Simulation summary

When Be3La2Sb4 in No. 187 is calculated with PET-MAD-S 1.6 (machine-learned potential) (remark: without LO-TO splitting), the highest zone-center phonon is 557 cm-1.
When ScAlO3 in No. 8 is calculated with rigid-ion Morse (force field) (remark: without LO-TO splitting), the highest zone-center phonon is 942 cm-1.
We ran revPBE on GaTaC2 in No. 186 (remark: without LO-TO splitting) and found that its highest zone-center phonon is 819 cm-1.
We ran PBEsol on BaCl2 in No. 62 (-0.75% biaxial strain parallel to (100)) (remark: without LO-TO splitting) and found that its highest zone-center phonon is 208 cm-1.
When PtSeTe in No. 156 (P = 0.5 GPa) is calculated with r2SCAN+rVV10 (remark: without LO-TO splitting), the highest zone-center phonon is 194 cm-1.
We ran PBE on Ge5Si in P3m1 (at 1 GPa) (remark: without LO-TO splitting) and found that its highest zone-center phonon is 385 cm-1.
We ran PBE+D3(BJ) on ZrSSe in No. 12 (remark: without LO-TO splitting) and found that its highest zone-center phonon is 311 cm-1.
When GaAlBi2 in No. 156 (using the GaAlSb2 cell parameters) is calculated with PBE (remark: without LO-TO splitting), the highest zone-center phonon is 308 cm-1.
We ran PET-MAD-S 1.6 (machine-learned potential) on Pb2SnS3 in No. 71 (remark: without LO-TO splitting) and found that its highest zone-center phonon is 207 cm-1.
We ran PBE+D3(BJ) on montroydite (HgO) in Pnma (+2.25% shear strain between [001] and [100]) (remark: without LO-TO splitting) and found that its highest zone-center phonon is 559 cm-1.
Experimentally, unstrained SiC (3C (zinc blende), F-43m) has a highest zone-centre phonon of 797.5 cm⁻¹ (292 K, FTIR reflectance). We ran PBEsol on 2H-SiC in P63mc (-1.5% uniaxial strain along [11-20]) (remark: without LO-TO splitting) and found that its highest zone-center phonon is 831 cm-1.
We ran PET-OMat-S (machine-learned potential) on a two-dimensional crystal of GeSe (biaxially strained in plane by +3%) (remark: without LO-TO splitting) and found that its highest zone-center phonon is 237 cm-1.
When Pb3Ge8C in No. 6 is calculated with PET-OMat-S (machine-learned potential) (remark: without LO-TO splitting), the highest zone-center phonon is 679 cm-1.
When Al2CS in No. 160 (-3.6% equibiaxial strain in (0001), other strain components zero) is calculated with PBE (remark: without LO-TO splitting), the highest zone-center phonon is 745 cm-1.
We ran PET-OMat-S (machine-learned potential) on CdCoO2 in No. 115 (remark: not the ground state; without LO-TO splitting) and found that its highest zone-center phonon is 463 cm-1.
When InLiO in No. 123 is calculated with PET-MAD-S 1.6 (machine-learned potential) (remark: without LO-TO splitting), the highest zone-center phonon is 364 cm-1.
We ran PET-OMat-S (machine-learned potential) on Cr4AlS8 in No. 216 (remark: without LO-TO splitting) and found that its highest zone-center phonon is 487 cm-1.
When InGaN2 in No. 166 (P = 4 GPa) is calculated with optB88-vdW (remark: without LO-TO splitting), the highest zone-center phonon is 549 cm-1.
We ran PBEsol on HfZr2TiO8 in No. 21 (under uniaxial strain of +1.6% in the [001] direction) (remark: without LO-TO splitting) and found that its highest zone-center phonon is 803 cm-1.
We ran PET-OMAD-S (machine-learned potential) on AgO in No. 131 (+0.8% biaxial strain parallel to (001)) (remark: without LO-TO splitting) and found that its highest zone-center phonon is 479 cm-1.
Experimentally, GeO2 (P42/mnm) has a highest zone-centre phonon of 873 cm⁻¹ (rutile-type, 300 K, micro-Raman spectroscopy). We ran PBE on argutite (GeO2) (remark: without LO-TO splitting) and found that its highest zone-center phonon is 786 cm-1.
Measurements on SrLaGaO4 (alloy, I4/mmm) find a highest zone-centre phonon of 663.2 cm⁻¹ (300 K, infrared reflectance fit). When SrLaGaO4 in No. 107 is calculated with PBEsol (remark: without LO-TO splitting), the highest zone-center phonon is 648 cm-1.
We ran GFN1-xTB (tight binding) on In4P2AsSb in Cm (remark: without LO-TO splitting) and found that its highest zone-center phonon is 328 cm-1.
We ran PET-OMAD-S+D3(BJ) (machine-learned potential) on Sn4S3Se5 in No. 8 (remark: without LO-TO splitting) and found that its highest zone-center phonon is 308 cm-1.